Q: What does r2SCAN give for B20 cobalt monosilicide (+2.4% uniaxial strain along [110], other dimensions held) (remark: without LO-TO splitting)?
A: The highest Γ-point phonon frequency is 431 1/cm.
Measurements on unstrained CoSi (B20 cubic, P213) find a highest zone-centre phonon of 423.4 cm⁻¹ (single crystal, 40 K, inelastic neutron scattering).

Q: What does SevenNet-l3i5 (machine-learned potential) give for AlAs2Ga2N in Imm2, no. 44 (+0.75% uniaxial strain along [100]) (remark: without LO-TO splitting)?
A: The highest Γ-point phonon frequency is 458 1/cm.

Q: What does WC give for RbCrTeS in Cm?
A: The net spin moment is 0.75 μB per atom.

Q: What does HSE06 give for GeNbPd in I4mm, no. 107 (remark: doubtful: it includes the strain energy of another functional's geometry)?
A: The formation enthalpy is -0.36 eV per atom.

Q: What does r²SCAN+D3(BJ) give for AlBeGaSe4 in I-4, no. 82?
A: The atomic volume is 22.1 A^3/atom.

Task: estimate the OFR2 result for C2FeN2S2 in C2/m, no. 12 (remark: not the ground state).
Answer: net spin moment 0.57 μB per atom

Task: estimate the PET-OMAD-S (machine-learned potential) result for AlAsGa2SSe2 in Cm, no. 8.
Answer: bulk elastic modulus 36 GPa

Task: estimate the QSGW result for As2BaGeO8 in C2/m, no. 12.
Answer: computed band gap 7.25 eV

Task: estimate the PBEsol result for Y2PdAg in Amm2.
Answer: bulk elastic modulus 81 GPa

Task: estimate the PBEsol result for vanadium in Pm-3n, no. 223.
Answer: density of states within about 0.2 eV of the Fermi energy 1.370 states/eV per atom, Voigt–Reuss–Hill shear modulus 34.61 GPa, VRH Young's modulus 98.07 GPa, elastic stiffness constant C11 240.7 GPa, elastic stiffness constant C12 174.3 GPa and elastic stiffness constant C44 35.59 GPa
In the lab, V (Im-3m) shows a Young's modulus of 130 GPa (293 K). In the lab, V (bcc, Im-3m) shows a shear modulus of 46.8 GPa.

Task: estimate the PBEsol result for GeIr2LaSi in I4mm, no. 107.
Answer: density of states within about 0.2 eV of the Fermi energy 0.393 states/eV per atom, Voigt–Reuss–Hill shear modulus 97.99 GPa, VRH Young's modulus 243.0 GPa, elastic stiffness constant C11 291.7 GPa, elastic stiffness constant C12 125.2 GPa and elastic stiffness constant C13 94.00 GPa

Q: What does HISS give for GaHf2Sb3 in P-4m2, no. 115 (at 3 GPa)?
A: The computed band gap is 0.00 eV.